Calculated properties

Within r2SCAN meta-GGA, Cd3ZnS2Se2 in Cm is found to have an a-axis lattice constant of 15.38 Å, a lattice constant b of 4.161 Å, a lattice constant c of 7.213 Å, a mass density of 5.070 g/cm³, an average nearest-neighbor distance of 2.472 Å and a conventional-cell β of 117.6 °.

GaAlPBi in Pmm2 was studied in DFT (PBE), where its a-axis lattice constant equals 4.187 Å, its lattice constant b equals 4.206 Å, its lattice constant c equals 6.016 Å, its mass density equals 5.278 g/cm³ and its average nearest-neighbor distance equals 2.522 Å.

Within DFT (PBE), Sn$_3$GeO$_8$ in Immm (+1.5% uniaxial strain along [010]) is found to have an a-axis lattice constant of 6.277 Å, a lattice constant b of 6.812 Å, a lattice constant c of 6.744 Å, a mass density of 6.412 g/cm³, an average nearest-neighbor distance of 2.001 Å and a minimum first-shell coordination distance d$_{min}$ of Sn of 2.061 Å.

Within DFT (PBE), SiGe in R$\bar{3}$m is found to have an a-axis lattice constant of 3.961 Å, a lattice constant c of 19.42 Å, a mass density of 3.801 g/cm³, an average nearest-neighbor distance of 2.416 Å and a d$_{min}$(Si–any atom) of 2.406 Å.

As measured, unstrained Ge (4-layer polytype, P63/mmc) has a = 3.99, c = 13.107 Å (powder X-ray diffraction refinement). As measured, unstrained Ge (diamond, Fd-3m) has a density of 5.35 g/cm³ (293 K). Within DFT (PBEsol), 4H-Ge (+1% biaxial strain in the (0001) plane) is found to have an a-axis lattice constant of 4.057 Å, a lattice constant c of 13.09 Å, a mass density of 5.168 g/cm³, an average nearest-neighbor distance of 2.467 Å, a minimum first-shell coordination distance d$_{min}$ of Ge of 2.459 Å and a longest Ge–X distance (X = first-shell neighbor) of 2.483 Å.

PbHg$_2$SnO$_5$ in P3m1 was studied in r2SCAN+D3(BJ), where its a-axis lattice constant equals 3.335 Å, its lattice constant c equals 14.62 Å, its mass density equals 9.514 g/cm³ and its average nearest-neighbor distance equals 2.256 Å.

TaNb$_3$Bi$_4$ in Pmm2 (+1% uniaxial strain along [001]) was studied in DFT (PBE), where its a-axis lattice constant equals 3.827 Å, its lattice constant b equals 3.847 Å, its lattice constant c equals 12.70 Å, its mass density equals 11.51 g/cm³, its average nearest-neighbor distance equals 2.891 Å and its minimum first-shell coordination distance d$_{min}$ of Bi equals 2.887 Å.

Within DFT (PBEsol), Si$_2$GeO$_6$ in C222 (+2% uniaxial strain along [100]) is found to have an a-axis lattice constant of 5.246 Å, a lattice constant b of 9.020 Å, a lattice constant c of 5.607 Å, a mass density of 2.814 g/cm³, an average nearest-neighbor distance of 1.633 Å and a minimum first-shell coordination distance d$_{min}$ of Si of 1.621 Å.

Within DFT (PBEsol), Sn$_2$GeSiO$_8$ in P$\bar{4}$m2 is found to have an a-axis lattice constant of 5.834 Å, a lattice constant c of 8.276 Å, a mass density of 2.747 g/cm³ and an average nearest-neighbor distance of 1.709 Å.

When MnPS3 (monoclinic layered, C2/m) is measured, a = 6.05, b = 10.52, c = 6.8 Å (powder, 300 K, diffraction, on the paper's own axes). Within rev-vdW-DF2, MnPS$_3$ in C2/m (-3% biaxial strain in the (001) plane) is found to have an a-axis lattice constant of 5.814 Å, a lattice constant b of 10.08 Å, a lattice constant c of 6.753 Å, a mass density of 3.184 g/cm³, an average nearest-neighbor distance of 2.131 Å and a minimum first-shell coordination distance d$_{min}$ of S of 2.030 Å.

Within DFT (PBEsol), Cu2CdSiSe4 in I-4 is found to have an a-axis lattice constant of 5.607 Å, a lattice constant c of 11.24 Å, a mass density of 5.482 g/cm³, an average nearest-neighbor distance of 2.379 Å, a minimum first-shell coordination distance d$_{min}$ of Cu of 2.381 Å and a longest Cu–X distance (X = first-shell neighbor) of 2.423 Å.

Experimentally, La2Ti2O7 (P21) has a density of 5.6 g/cm³. Within r2SCAN meta-GGA, orthorhombic La$_2$Ti$_2$O$_7$ in Cmc2$_1$ is found to have an a-axis lattice constant of 3.909 Å, a lattice constant b of 25.59 Å, a lattice constant c of 5.579 Å, a mass density of 5.778 g/cm³, an average nearest-neighbor distance of 1.975 Å and a minimum first-shell coordination distance d$_{min}$ of La of 2.421 Å.

In$_3$GaTe$_4$ in I$\bar{4}$2m was studied in DFT-LDA, where its a-axis lattice constant equals 8.163 Å, its lattice constant c equals 6.833 Å, its mass density equals 6.744 g/cm³ and its average nearest-neighbor distance equals 2.852 Å.

Within PBE+U, BaSr$_3$V$_2$O$_8$ in Cm is found to have an a-axis lattice constant of 12.46 Å, a lattice constant b of 12.79 Å, a lattice constant c of 5.587 Å and a conventional-cell β of 116.6 °.

WMo3Te8 in P-6m2 was studied in rVV10, where its a-axis lattice constant equals 3.604 Å, its lattice constant c equals 28.52 Å, its mass density equals 7.724 g/cm³ and its average nearest-neighbor distance equals 2.771 Å.

Ba$_2$TiPbO$_6$ in Amm2 (+1.2% biaxial strain in the (100) plane) was studied in DFT (PBEsol), where its a-axis lattice constant equals 8.060 Å, its lattice constant b equals 5.991 Å, its lattice constant c equals 6.057 Å, its mass density equals 7.106 g/cm³, its average nearest-neighbor distance equals 2.121 Å and its minimum first-shell coordination distance d$_{min}$ of Ti equals 1.826 Å.